r²SCAN predicts that rhombohedral Cu₂MgAl₃PS₅ (space group R3m, #160) has a formation energy from the elements of -0.93 eV/atom. r²SCAN+rVV10 predicts that monoclinic CdInAlGeN₄ (space group Pc, #7) has a crystal density of 6.20 g cm⁻³, an energy above the lowest-energy combination of other phases of -1 meV atom⁻¹ and a cohesive energy of the solid of 4.41 eV/atom. r²SCAN gives the monoclinic ScMoGaGe₃ (112̄) surface (space group C2, #5) a γ_surf of 1.19 J/m². r²SCAN predicts that rhombohedral Li₉Hf₂₇N₃₂ (space group R3̄m, #166) has an atomic volume of 11.0 Å3/atom. r²SCAN+rVV10 gives the tetragonal MgPt₃ (112) surface (space group I4/mmm, #139) a work function Φ of 4.76 eV. HSE predicts that orthorhombic RaGe₂O₅ (space group Cmce, #64) has a formation energy from the elements of -2.03 eV/atom. r²SCAN predicts that trigonal Ti₂V₃Tc₄ (space group P3̄m1, #164) has a crystal density of 8.36 g cm⁻³, an energy above the lowest-energy combination of other phases of 61 meV atom⁻¹, a cohesive energy of the solid of 5.81 eV/atom and a D(E_F) of 0.46 per eV per atom. r²SCAN gives the cubic Tm₃YBi₄ (100) surface (space group Pm3̄m, #221) (slab: large) a H adsorption energy (r2SCAN) of 0.77 eV, a CO adsorption energy (r2SCAN) of -0.79 eV and an atomic hydrogen adsorption energy minus CO adsorption energy from the r²SCAN meta-GGA of 1.55 eV. r²SCAN predicts that the tetragonal Mg₃Rh₂F₁₂ (001) surface (space group P4̄2₁m, #113) has an intramolecular bond distance in adsorbed CO of 1.122 Å. r²SCAN gives the (10-11) surface of Mn3CoSi4 (space group R3) a γ_surf of 1.81 J/m². a learned potential, on slabs that it relaxed and DFT didn't gives MgCuP (space group P-62m) an area-weighted surface energy of the Wulff shape (MLIP-relaxed slabs, no DFT relaxation) of 1.07 J/m², an area fraction of the dominant facet family in the Wulff shape (MLIP-relaxed slabs, no DFT relaxation) of 48 %, a flatness of the equilibrium crystal shape from slabs relaxed with a machine-learning potential rather than DFT of 1.15, an equilibrium crystal shape (ECS) elongation from MLFF-relaxed slabs without DFT relaxation of 1 and a Wulff particle sphericity Ψ (surface slabs relaxed by a machine-learning force field, not DFT) of 0.94. r²SCAN, of the electrons alone, at long wavelengths gives tetragonal Pb₂BeSi₂O₇ (space group P4̄2₁m, #113) an optical birefringence of 0.062 and a refraction index of 1.956. r²SCAN+rVV10 gives wurtzite InP a crystal density of 4.75 g cm⁻³, an energy above the lowest-energy combination of other phases of -245 meV atom⁻¹ and a cohesive energy of the solid of 3.44 eV/atom. As measured, InP (zincblende, F-43m) has a density of 4.8 g/cm³ and a cohesive energy of 3.3 eV per atom. r²SCAN+U gives orthorhombic LiLa₂FeO₆ (space group Pmna, #53) a shear modulus G of 64 GPa and a Young's modulus (Y) of 164 GPa. r²SCAN gives orthorhombic Co₂IrPt (space group Pmma, #51) an atomic volume of 13.0 Å3/atom. r²SCAN predicts that rhombohedral LiMgHf₂B₆ (space group R3m, #160) has an atomic volume of 11.0 Å3/atom. r²SCAN predicts that monoclinic PtCuAs₄ (space group P2₁/c, #14) has a K_0 of 115 GPa. r²SCAN predicts that orthorhombic CrTi₂N₃ (space group Immm, #71) (remark: the magnetic order is undecided) has a net magnetic moment μ of 0.33 Bohr magnetons per atom. r²SCAN+rVV10 predicts that Al4O3 (space group Pmc21) has a crystal density of 3.13 g cm⁻³, a cohesive energy of the solid of 5.64 eV/atom and a D(E_F) of 0.151 per eV per atom. r²SCAN predicts that the monoclinic HfMo₂O₆ (101̄) surface (space group P2₁/c, #14) has a γ_surf of 1.55 J/m². r²SCAN gives AuCu3-type LaPb₃ a formation energy from the elements of -0.55 eV/atom. Experimentally, it has a formation enthalpy of -229 kJ/mol (give or take 0.022, at 300 K, by direct isoperibol calorimetry). r²SCAN predicts that the hexagonal Hf₆Sn₃C₄ (0001) surface (space group P6₃/mmc, #194) has a γ_surf of 0.54 J/m². the study of adsorption in HSE06+D4 (starting from r²SCAN's structures) gives the tetragonal CaCu₂O₄ (001) surface (space group I4₁/a, #88) (slab: large) an energy of adsorption of OH from the D4-corrected HSE06 hybrid functional of 0.95 eV. r²SCAN gives interstitial H in PaCu2Si2 (space group I4/mmm) a binding energy of an extra hydrogen atom to the host lattice of -0.57 eV and a V(host + one H atom) − V(host) of 3.0 Å3.